First-principles data

formula & symmetry & system & expt. & functional & remark & result \\
\hline
wurtzite SiGe & P63mc & +2.4% uniaxial strain along [11-20] & - & revPBE & - & volume 22.8 Å³/atom \\
VCoSi & F-43m & - & - & PBEsol & - & mean electron effective mass 0.35 m_e \\
cubic tantalum(IV) carbide & #216 & strained +6.75% in shear between [001] and [110] & - & r2SCAN & without LO-TO splitting & highest zone-center phonon frequency 635 cm-1 \\
Al3P2As & P3m1 & +1.5% uniaxial strain along [0001] & - & LDA & - & energy relative to the unstrained cell 2.134 meV/atom; uniaxial stress, positive in tension 2.201 GPa \\
hexagonal Ta$_{2}$ZrN$_{3}$ & #189 & cell parameters taken from Ta$_{2}$NbN$_{3}$ & - & PBE & - & density of states within about 0.2 eV of the Fermi level 0.249 states/eV per atom \\
monoclinic Sr$_{2}$InSbN$_{4}$ & #12 & biaxially strained by +1.5% in the (001) plane, cell otherwise fixed & - & PET-OMat-S (machine-learned potential) & - & energy relative to the unstrained cell 5.540 meV/atom; mean in-plane stress, positive in tension 3.799 GPa \\
rhombohedral Ga$_{7}$Te$_{10}$ & #155 & - & a = 14.323, c = 17.855 Å (diffraction) & PBE & - & lattice constant a 14.71 Å; lattice constant c 18.16 Å; density 5.163 g/cm³; mean distance to the nearest neighbour 2.634 Å; shortest distance from Te to its first shell of neighbours 2.588 Å; longest distance from Te to its first shell of neighbours 2.713 Å \\
tetragonal ordered ZnSe$_{0.5}$Te$_{0.5}$ & #115 & - & - & Stillinger-Weber (force field) & - & shear modulus (Hill average) 31.71 GPa; Young's modulus (Hill average) 83.39 GPa; elastic constant C11 126.2 GPa; elastic constant C12 46.80 GPa; elastic constant C13 57.49 GPa; elastic constant C33 101.6 GPa \\
ordered In$_{0.5}$Ga$_{0.5}$Se & - & freestanding sheet & - & PBE+SOC & doubtful & electron affinity 4.12 eV \\
InGa3Se2S2 & P3m1 & - & - & MACE-MPA-0+D3(BJ) (machine-learned potential) & - & lowest optical phonon at the zone centre (negative if imaginary) 25.12 cm⁻¹ \\
3C-SiC & F-43m & +3% biaxial strain in the (110) plane, other dimensions held & unstrained SiC (3C, F-43m): band gap = 2.36 eV (approximate) & PBEsol+D3(BJ) & - & calculated band gap 1.06 eV \\
cubic ordered Ge$_{0.5}$Sn$_{2.5}$N$_{4}$ & #216 & - & - & PBEsol & - & volume 12.7 Å³/atom \\
NiSi2 & Fm-3m & +0.75% biaxial strain in the (001) plane & unstrained NiSi2 (Fm-3m): volume = 13.17 Å³/atom (diffraction) & PBE & - & volume 13.5 Å³/atom \\
trigonal ordered GaTe$_{0.75}$Se$_{0.25}$ & #156 & +0.75% (0001) biaxial strain & - & PBE+D3(BJ) & - & strain normal to the (0001) plane -0.410 % \\
tetragonal AgAl$_{2}$S$_{4}$ & #139 & - & - & PET-OMat-S (machine-learned potential) & without LO-TO splitting & highest zone-center phonon frequency 553 cm-1 \\
tetragonal Sr$_{2}$ZrRuO$_{6}$ & #123 & - & - & RPBE & doubtful & net magnetic moment 0.21 μB/atom \\